DFT results

As measured, unstrained ZnMoO4 (P2/c) has a highest zone-centre phonon of 878 cm⁻¹ (powder, FT-Raman). When ZnMoO4 (P2/c) (+1.5% uniaxial strain along [001]) is calculated with HSE06 (remark: without LO-TO splitting), the highest phonon wavenumber at q = 0 (without LO–TO splitting) is 916 cm⁻¹. When tetragonal AuNiPdSn (I-4m2) is calculated with SevenNet-0 (machine-learned potential) (remark: without LO-TO splitting), the highest phonon wavenumber at q = 0 (without LO–TO splitting) is 149 cm⁻¹. We ran PET-OMat-S (machine-learned potential) on tetragonal Al4LaRhSi2 (P4/mmm) (remark: without LO-TO splitting) and found that its highest phonon wavenumber at q = 0 (without LO–TO splitting) is 426 cm⁻¹. We ran r2SCAN on monoclinic I4PbTl2 (C2/m) (remark: without LO-TO splitting) and found that its highest phonon wavenumber at q = 0 (without LO–TO splitting) is 98 cm⁻¹. When tetragonal AgSr2 (I4/mcm) is calculated with r2SCAN (remark: without LO-TO splitting), the highest phonon wavenumber at q = 0 (without LO–TO splitting) is 118 cm⁻¹. When orthorhombic SeSn3Te2 (Immm) is calculated with PBEsol (remark: without LO-TO splitting), the highest phonon wavenumber at q = 0 (without LO–TO splitting) is 121 cm⁻¹. We ran MACE-MPA-0 (machine-learned potential) on trigonal Al2Ga3Sc (P-3m1) (remark: doubtful: it relaxed to a cell whose proportions differ from the given one's by over 8%; without LO-TO splitting) and found that its highest phonon wavenumber at q = 0 (without LO–TO splitting) is 226 cm⁻¹. We ran r2SCAN on NaYSeTe (I212121) (+1.6% biaxial strain in the (001) plane) (remark: without LO-TO splitting) and found that its highest phonon wavenumber at q = 0 (without LO–TO splitting) is 223 cm⁻¹. When cubic AlNb (Fd-3m) (constrained to the WAl lattice) is calculated with r2SCAN (remark: without LO-TO splitting), the highest phonon wavenumber at q = 0 (without LO–TO splitting) is 369 cm⁻¹. We ran EAM (force field) on Ti2AgAl3 (Cmmm) (+0.75% biaxial strain in the (010) plane) (remark: doubtful: it relaxed to a cell whose proportions differ from the given one's by over 8%; without LO-TO splitting) and found that its highest phonon wavenumber at q = 0 (without LO–TO splitting) is 272 cm⁻¹. We ran PET-OMAD-S (machine-learned potential) on orthorhombic AlAs3Ga3P (Pmm2) (remark: without LO-TO splitting) and found that its highest phonon wavenumber at q = 0 (without LO–TO splitting) is 406 cm⁻¹. We ran HSE06 on tetragonal BiCu2LaO2Se2 (P4mm) (ε_biax = +0.5% in the (100) plane) (remark: without LO-TO splitting) and found that its highest phonon wavenumber at q = 0 (without LO–TO splitting) is 440 cm⁻¹.